Computed values

Crystal & Space group & Case & Theory & Remark & Result & measured \\
\hline
RuCoNiAl₃ & #156 & - & SCAN & - & V/N 12 Å³ per atom & - \\
TlAuI₂ & #12 & uniaxially strained by -1% along [001] & WC & - & calculated E_gap 1.6 eV & - \\
YWN₃ & #6 & (001) biaxial strain, ε∥ = +2.4%, ε⊥ = 0 & HSE06 & - & calculated E_gap 1.8 eV & - \\
Sc₈Li₃Mg & #8 & - & LDA & doubtful: it includes the strain energy of another functional's geometry & energy relative to the composition-weighted average of Sc₂Mg and Sc₂Li in their Cmcm forms 3.786 meV/atom & - \\
Y₃AuZn₂ & #123 & - & r2SCAN+SOC & - & V/N 23 Å³ per atom & - \\
Cu2InScSe3S & P1 & - & r2SCAN-L & doubtful: it includes the strain energy of another functional's geometry & enthalpy of formation -0.8 eV per atom & - \\
ordered Mg₀.₅Cd₀.₅SiP₂ & #82 & - & r2SCAN & - & stiffness matrix element C13 66.82 GPa; stiffness matrix element C33 101.6 GPa; stiffness matrix element C44 57.18 GPa; ν (Hill average) 0.287; polycrystalline longitudinal sound velocity 6.599 km s⁻¹; isotropic aggregate VS 3.608 km s⁻¹ & - \\
Ca₃AlO & #221 & +1% [110] uniaxial strain, lateral dimensions fixed & r2SCAN & - & average nearest-neighbour interatomic distance 2.617 angstrom; smallest first-neighbour distance of oxygen 2.412 angstrom; maximum distance from O to its first-shell neighbors 2.424 angstrom & - \\
TiMo₂ & #227 & - & BLYP & - & frequency of the lowest Γ-point optical mode (negative values denote imaginary frequencies) 144.7 1/cm & - \\
Ga₂Al₅P₄Sb₃ & #160 & +1.5% (11-20) biaxial strain & PBEsol & - & frequency of the lowest Γ-point optical mode (negative values denote imaginary frequencies) 33.50 1/cm & - \\
HfRu₂Cd & #123 & - & PBEsol+DMFT & - & maximum long-time d-shell magnetic moment in the paramagnetic phase 0.246 Bohr magnetons; maximum short-time (τ = 0) d-shell moment 1.461 Bohr magnetons; mass enhancement m*/m 1.324 & - \\
AgInSe₂ & #166 & - & PET-OMAD-S (machine-learned potential) & - & V/N 22 Å³ per atom & AgInSe2 (I-42d): volume = 27.00 Å³/atom (diffraction) \\
Ta₂Se & #129 & - & r2SCAN+D3(BJ) & - & electronic DOS in a window of about ±0.2 eV centered on the Fermi energy 0.590 states/eV per atom & - \\
AgBiOTe & #129 & [001]–[110] shear strain: +2.25% & HSE06 & - & calculated Eg (direct) 0.997 eV; ΔE vs. the undeformed cell 0.662 meV/atom; shear stress component 0.509 GPa & - \\
LiSbO2 & C2/c & - & r2SCAN+D4 & - & V/N 15 Å³ per atom & - \\
Cu₂Co₂PtNi & #123 & - & MACE-MPA-0 (machine-learned potential) & - & V/N 12 Å³ per atom & - \\
Mg3AuAl3Si2 & P-62m & - & HSE06 & - & calculated E_gap 0.0 eV & - \\
Mg₅OTe₄ & #119 & - & TASK & doubtful & harmonic mean of the directional hole effective masses 0.774 m_e & - \\
Ag₂HgSnS₂Se₂ & #5 & - & HSE06 & - & calculated E_gap 0.7 eV & - \\
Te₂Se & #186 & under an applied pressure of 1.5 GPa & rVV10 & - & V/N 30 Å³ per atom & - \\
Pb₂Ge₃ & #74 & - & PET-OMAD-S (machine-learned potential) & - & Hill shear modulus 15.35 GPa; Young's modulus (Voigt–Reuss–Hill average) 41.21 GPa; ν (Hill average) 0.342; polycrystalline longitudinal sound velocity 3.011 km s⁻¹; isotropic aggregate VS 1.475 km s⁻¹; elastic Debye temperature θD 159.2 K & - \\
SbGaS₃ & #161 & - & HSE06 & - & effective mass of electrons 2.20 m_e & - \\
MgTe & R3m & - & PBEsol & - & V/N 33 Å³ per atom & MgTe (P63mc): volume = 32.42 Å³/atom (diffraction) \\
LiIBr₂ & #194 & uniaxially strained by -1% along [1-100] & PBEsol & - & V/N 30 Å³ per atom & - \\